Calculated properties

r²SCAN+rVV10 run on NbErSr2O6 (C2/m, No. 12), no spin finished: volume per atom = 13.8 Å³ per atom
DFT-r2SCAN run on Nb2TaTiC2N2 (R-3m, No. 166) finished: volume per atom = 10.9 Å³ per atom
r²SCAN+rVV10 run on Na3SnBi2 (Imma) finished: volume per atom = 27.5 Å³ per atom
r²SCAN+rVV10 run on barite (barium sulphate) finished: volume per atom = 14.2 Å³ per atom; vs measured: volume = 14.45 Å³/atom (diffraction)
r²SCAN+rVV10 run on TlGe2Te3 (P-31m, No. 162) finished: volume per atom = 33.3 Å³ per atom
DFT-r2SCAN run on calcium metaborate (C2/c, No. 15) finished: volume per atom = 11.0 Å³ per atom; vs measured: CaB2O4 (Pccn): volume = 10.35 Å³/atom (diffraction)
r²SCAN+U run on NiKO2 (Pbca, No. 61) finished: volume per atom = 14.8 Å³ per atom
DFT-r2SCAN run on NbTiScB6 (P-6m2, No. 187) finished: volume per atom = 9.2 Å³ per atom
r²SCAN+rVV10 run on Be2PH (Pmc21) finished: volume per atom = 11.1 Å³ per atom
DFT-r2SCAN run on Mo4SrO8 (P-1, No. 2) finished: volume per atom = 14.0 Å³ per atom
DFT-r2SCAN run on Bi2TeS2 (R3m, No. 160) finished: volume per atom = 29.9 Å³ per atom
r²SCAN+rVV10 run on As2TeO8 (P21/c, No. 14) finished: volume per atom = 10.8 Å³ per atom
DFT-r2SCAN run on tungsten silicide (P6222, No. 180) finished: volume per atom = 13.4 Å³ per atom; vs measured: WSi2 (I4/mmm): volume = 13.48 Å³/atom (diffraction)
DFT-r2SCAN run on Ag3Mn (Imma, No. 74) finished: volume per atom = 16.9 Å³ per atom
r²SCAN+rVV10 run on PdBa4As2 (Cc, No. 9) finished: volume per atom = 34.1 Å³ per atom
r²SCAN+rVV10 run on InSbSe (P3m1, No. 156) finished: volume per atom = 31.5 Å³ per atom
r²SCAN+rVV10 run on SbAs (Pnma) finished: volume per atom = 27.3 Å³ per atom; vs measured: SbAs (R-3m): volume = 25.35 Å³/atom (diffraction)
DFT-r2SCAN run on Cu4MnY (F-43m, No. 216) finished: volume per atom = 14.9 Å³ per atom
rev-vdW-DF2 run on Ge2Sb2Te3 (R-3m, No. 166) finished: volume per atom = 28.5 Å³ per atom
DFT-r2SCAN run on AlReO4 (C2/m) finished: volume per atom = 9.7 Å³ per atom
DFT-r2SCAN run on copper dichloride (Pnnm, No. 58) finished: volume per atom = 22.6 Å³ per atom; vs measured: CuCl2 (C2/m): volume = 21.92 Å³/atom (diffraction)
r²SCAN+rVV10 run on zirconium(II) iodide (R-3m, No. 166) finished: volume per atom = 30.9 Å³ per atom; vs measured: ZrI2 (P21/m): volume = 31.61 Å³/atom (diffraction)
DFT-r2SCAN run on Y5Si2B8 (P4/mbm) finished: volume per atom = 14.2 Å³ per atom
DFT-r2SCAN run on Fe16MnTi7Si8 (I4mm, No. 107) finished: volume per atom = 11.2 Å³ per atom
DFT-r2SCAN run on francium hydride (Fm-3m, No. 225) finished: volume per atom = 34.4 Å³ per atom
HSE06+D3 run on HfRb2O3 (Cmcm, No. 63) finished: volume per atom = 18.6 Å³ per atom
DFT-r2SCAN run on GaCo2V12Si (Fm-3, No. 202) finished: volume per atom = 12.7 Å³ per atom
DFT-r2SCAN run on zinc orthosilicate (Pc, No. 7) finished: volume per atom = 12.3 Å³ per atom; vs measured: Zn2SiO4 (R-3): volume = 12.52 Å³/atom (diffraction)
DFT-r2SCAN run on Al2TiO5 (Pnnm) finished: volume per atom = 11.7 Å³ per atom
DFT-r2SCAN run on In2ON (P4/mmm, No. 123) finished: volume per atom = 13.7 Å³ per atom
DFT-r2SCAN run on tellurium(IV) oxide (P-3m1, No. 164) finished: volume per atom = 15.6 Å³ per atom; vs measured: TeO2 (P41212): volume = 14.70 Å³/atom (diffraction)
r²SCAN+rVV10 run on Tl3GeTe3 (R-3, No. 148) finished: volume per atom = 35.8 Å³ per atom